{"compound": "MnNi5Ga6", "space_group": "Immm, No. 71", "system": "-2% biaxial strain in the (001) plane", "method": "r2SCAN", "remark": "not the ground state; doubtful: it relaxed to a cell whose proportions differ from the given one's by over 8%", "density of states within about 0.4 eV of the Fermi level [states/eV per atom]": 0.467, "spin polarisation near the Fermi level [%]": -15.37, "largest spin moment on one atom [μB]": 3.307, "energy relative to the unstrained cell [meV/atom]": 7.387, "mean in-plane stress, positive in tension [GPa]": -4.980}
{"compound": "MgY3Al2", "space_group": "P4/mmm, No. 123", "method": "vdW-DF2", "density of states within about 0.2 eV of the Fermi level [states/eV per atom]": 0.607}
{"compound": "α-tin monosulfide", "space_group": "Pnma, No. 62", "system": "-0.8% biaxial strain in the (001) plane", "method": "r2SCAN", "hole mass (harmonic mean over directions) [m_e]": 0.612, "energy relative to the unstrained cell [meV/atom]": 0.396, "mean in-plane stress, positive in tension [GPa]": -0.300, "expt.": "unstrained SnS (orthorhombic, Pnma): hole mass 0.95 m_e (density-of-states)"}
{"compound": "RuCu6Pd2", "space_group": "Immm, No. 71", "method": "PBEsol", "volume [Å³/atom]": 12.4}
{"compound": "NdIr2Cd", "space_group": "Pmma, No. 51", "method": "MACE-MPA-0 (machine-learned potential)", "formation energy [eV/atom]": -0.37}
{"compound": "ordered GeSb2Se0.5Te3.5", "space_group": "Pm, No. 6", "system": "+1.12% shear strain between [010] and [001]", "method": "LDA", "remark": "doubtful: the k-points may have missed a band edge, or a crossing of bands", "calculated band gap [eV]": 0.20}
{"compound": "Nb2Ru3IrCo2", "space_group": "Pmm2", "system": "at 10 GPa", "method": "PBEsol", "volume [Å³/atom]": 13.1}
{"compound": "barium sulfide (BaS)", "space_group": "P63/mmc, No. 194", "method": "PET-OMAD-S (machine-learned potential)", "shear modulus (Hill average) [GPa]": 21.03, "Young's modulus (Hill average) [GPa]": 54.03, "elastic constant C11 [GPa]": 62.33, "elastic constant C12 [GPa]": 34.27, "elastic constant C13 [GPa]": 21.92, "elastic constant C33 [GPa]": 97.62}
{"compound": "ordered Hf0.5Ti0.5Se2", "space_group": "C2, No. 5", "method": "rVV10", "volume [Å³/atom]": 24.2}
{"compound": "Cs2RhBr5", "space_group": "P4/mmm", "method": "SevenNet-0 (machine-learned potential)", "shear modulus (Hill average) [GPa]": 4.02, "Young's modulus (Hill average) [GPa]": 10.54, "elastic constant C11 [GPa]": 13.26, "elastic constant C12 [GPa]": 3.35, "elastic constant C13 [GPa]": 6.83, "elastic constant C33 [GPa]": 32.94}
{"compound": "COS", "space_group": "R3m", "method": "LDA", "remark": "without LO-TO splitting", "highest zone-center phonon [cm-1]": 2035, "expt.": "COS (R3m): highest zone-centre phonon 2004 cm⁻¹ (film, 65 K, infrared transmission at normal incidence)"}
{"compound": "Sr2TeCl2", "space_group": "R-3m, No. 166", "method": "r2SCAN+rVV10", "volume [Å³/atom]": 33.5}
{"compound": "Ti2Ta5", "space_group": "I4/mmm, No. 139", "method": "LDA", "density of states within about 0.2 eV of the Fermi level [states/eV per atom]": 1.706}
{"compound": "PdNiAu6", "space_group": "I4/mmm, No. 139", "system": "+2% biaxial strain in the (001) plane, other dimensions held", "method": "EAM (force field)", "energy relative to the unstrained cell [meV/atom]": 13.23, "mean in-plane stress, positive in tension [GPa]": 6.277}
{"compound": "coesite (silica)", "system": "-2% biaxial strain in the (100) plane", "method": "HSE06", "calculated smallest direct gap [eV]": 8.059, "median energy of the optical transitions [eV]": 15.65, "expt.": "unstrained SiO2 (P42/mnm): optical gap 8.75 eV (single crystal, 290 K, optical absorption threshold)"}
{"compound": "IrNiCuAl", "space_group": "P4mm", "method": "PBEsol", "remark": "doubtful", "lattice constant c [Å]": 5.759}
{"compound": "CuAu-ordered GaP0.5As0.5", "system": "+2% biaxial strain in the (001) plane", "method": "r2SCAN+rVV10", "calculated band gap [eV]": 1.28, "expt.": "unstrained GaP0.5As0.5 (alloy, F-43m): band gap 2.05 eV"}
{"compound": "CSn4", "space_group": "I41/amd, No. 141", "method": "PET-OMAD-S (machine-learned potential)", "volume [Å³/atom]": 26.0}
{"compound": "CdCo3V4O12", "space_group": "Im-3, No. 204", "method": "BEEF-vdW", "remark": "doubtful", "density of states within about 0.4 eV of the Fermi level [states/eV per atom]": 0.817, "spin polarisation near the Fermi level [%]": -21.06}
{"compound": "HfMn2Cu3", "space_group": "P4/mmm, No. 123", "method": "PBEsol", "volume [Å³/atom]": 13.6}
{"compound": "germanium tetrachloride (GeCl4)", "space_group": "C2/c, No. 15", "method": "rev-vdW-DF2", "electron effective mass [m_e]": 1.03}
{"compound": "Ni2Cu4Al7Sn", "space_group": "Pm", "method": "MACE-MPA-0 (machine-learned potential)", "formation energy [eV/atom]": -0.23}
{"compound": "In2Ga2BSb5", "space_group": "R3m, No. 160", "method": "LDA", "density of states within about 0.2 eV of the Fermi level [states/eV per atom]": 0.076}
{"compound": "BaNiCl6", "space_group": "R-3m, No. 166", "system": "at 1 GPa", "method": "BEEF-vdW", "remark": "doubtful: the gap is so narrow that the bands may be crossed or inverted", "calculated band gap [eV]": 0.09}
{"compound": "LaYSi2O7", "space_group": "C2/m, No. 12", "system": "C2 order with 67% unlike pairs", "method": "SevenNet-l3i5 (machine-learned potential)", "formation energy [eV/atom]": -3.21}
{"compound": "HfFe2B2", "space_group": "I4/mmm, No. 139", "system": "+1.5% biaxial strain in the (001) plane", "method": "LDA", "volume [Å³/atom]": 10.0}
{"compound": "LuGeSi", "space_group": "Cmcm, No. 63", "method": "v2-sregTM", "density of states within about 0.2 eV of the Fermi level [states/eV per atom]": 0.352}
{"compound": "SrCu2CdSb2", "space_group": "P-3m1, No. 164", "method": "HSE06", "calculated band gap [eV]": 0.00}
{"compound": "Ir2Ga2Sn", "space_group": "P-3m1, No. 164", "method": "PBEsol", "density [g/cm³]": 12.44, "mean distance to the nearest neighbour [Å]": 2.506, "lattice constant a [Å]": 4.390, "lattice constant c [Å]": 5.139, "mean distance from the Ir site to its 11 nearest neighbours [Å]": 2.761}
{"compound": "ordered FeCoSi0.25Ge0.75", "space_group": "P-1, No. 2", "method": "PBEsol", "density of states within about 0.4 eV of the Fermi level [states/eV per atom]": 1.035, "spin polarisation near the Fermi level [%]": -42.86, "largest spin moment on one atom [μB]": 2.186, "energy relative to the Pm order [meV/atom]": -1.888}
{"compound": "C4H4N2O3", "space_group": "P-1, No. 2", "system": "at 6 GPa", "method": "r2SCAN+D3(BJ)", "electron effective mass [m_e]": 1.59}
{"compound": "Sr3MoS6", "space_group": "C2/m, No. 12", "method": "PBEsol", "formation energy [eV/atom]": -1.28}